According to PBEsol+D3(BJ), an isolated sheet of ordered In$_{0.5}$Ga$_{0.5}$S$_{0.5}$Se$_{0.5}$ (uniaxially strained by -1% along a shortest lattice vector) has a calculated smallest direct gap of 1.379 eV. Experimentally, Mg0.5Zn0.5O (alloy, P63mc) has a band gap of 4.5 eV (film). According to HSE06@PBE, ordered Mg$_{0.5}$Zn$_{0.5}$O (P3m1) (+2.4% [0001] uniaxial strain) has a calculated smallest direct gap of 3.388 eV. According to revPBE, β-NaS (P63/mmc) (+0.5% uniaxial strain along [0001]) has a calculated smallest direct gap of 1.309 eV. According to LAK, ordered Hf$_{0.75}$Zr$_{0.25}$O$_2$ (Cmmm) has a calculated smallest direct gap of 4.138 eV. Experiment gives In0.5Ga0.5As (alloy, F-43m) a band gap of 0.72 eV (polycrystal, 300 K, direct, n = 5e16 to 2.5e18 cm-3, photoconductivity). At the HSE06 level, ordered In$_{0.5}$Ga$_{0.5}$As (P3m1) shows a calculated smallest direct gap of 0.434 eV. According to HSE06, AlScTa$_2$O$_8$ (P2) (+3% [001] uniaxial strain) has a calculated smallest direct gap of 5.249 eV. According to r2SCAN, Sn3Ge3N8 (C2) (+1% uniaxial strain along [100], other dimensions held) has a calculated smallest direct gap of 1.031 eV. According to PBE0@PBE, an isolated sheet of ordered In$_{0.5}$Ga$_{0.5}$S (uniaxially strained by +1% along a shortest lattice vector) has a calculated smallest direct gap of 3.402 eV. At the HSE06@PBE level, ordered BiIn$_{0.5}$Ga$_{0.5}$O$_3$ (P-6m2) (in the unit cell of Lu$_2$InGaO$_6$) shows a calculated smallest direct gap of 3.199 eV. According to r2SCAN, Cd$_2$ZnSSe$_2$ (I-4m2) has a calculated smallest direct gap of 1.325 eV. At the r2SCAN level, SrPbTi2O6 (P4/mmm) (-3% biaxial strain in the (001) plane) shows a calculated smallest direct gap of 2.271 eV. At the GW (G₀W₀@PBE) level, 2H-copper aluminum oxide (P6$_3$/mmc) shows a calculated smallest direct gap of 3.470 eV.